When Fe15Pt [Pm-3m, No. 221] is calculated with TM, the near-Fermi-level density of states (DOS, window half-width ≈ 0.4 eV) is 0.818 states/eV per atom, the spin polarization P close to the Fermi level is 17.72 % and the maximum spin magnetic moment on a single atom is 2.437 Bohr magnetons.
When Ni5Co7 [Pmm2, No. 25] (+2% axial strain in the [001] direction) is calculated with MACE-MPA-0 (machine-learned potential), the strain energy per atom is 2.782 meV per atom and the uniaxial stress (tension positive) is 4.160 GPa.
We ran SevenNet-0 (machine-learned potential) on CoFeCr10 [I4/mmm, No. 139] and found that its single-crystal elastic constant C44 is 4.44 GPa and its Hill-averaged Poisson ratio is 0.456.
Experiment gives CdKCO3F (P-6m2) an optical gap of 5.46 eV (powder, UV-vis diffuse reflectance). When CdKCO3F [P-6m2, No. 187] is calculated with SCAN, the theoretical smallest valence-to-conduction band gap at the same k-point is 2.550 eV.
When C10H4F2O2Te [Pnma, No. 62] is calculated with rVV10, the formation energy from the elements is -0.3 eV per atom.
When CuAg4Br5 [R3m, No. 160] is calculated with hybrid DFT (HSE06), the theoretical band-gap energy is 2.1 eV.
We ran DFT (LDA) on tetragonal NbYO4 [I41/a, No. 88] ((001)-plane biaxial strain: +2%) and found that its strain energy per atom is 10.61 meV per atom and its ⟨σ_∥⟩ (tension positive) is 6.948 GPa.
When Ru2Co3 [P4/mmm, No. 123] is calculated with DFT-PBEsol, the net spin moment is 0.5 μ_B/atom.
When AgHfF6 [R-3, No. 148] is calculated with DFT (r2SCAN) (remark: doubtful: a missing or small moment may come from starting with too little spin, or none), the near-Fermi-level density of states (DOS, window half-width ≈ 0.2 eV) is 0.978 states/eV per atom.
When Ag2SnSiTe4 [Fmm2] is calculated with DFT-PBEsol, the near-Fermi-level density of states (DOS, window half-width ≈ 0.4 eV) is 0.112 states/eV per atom.
We ran hybrid DFT (HSE06) on Hg3STe2 [P3m1, No. 156] and found that its formation energy from the elements is -0.2 eV per atom.
We ran r²SCAN+rVV10 on Al2Sc2BaO7 [P63/m, No. 176] (4.5 GPa) and found that its reciprocal of the direction-averaged inverse hole effective mass is 2.254 m₀.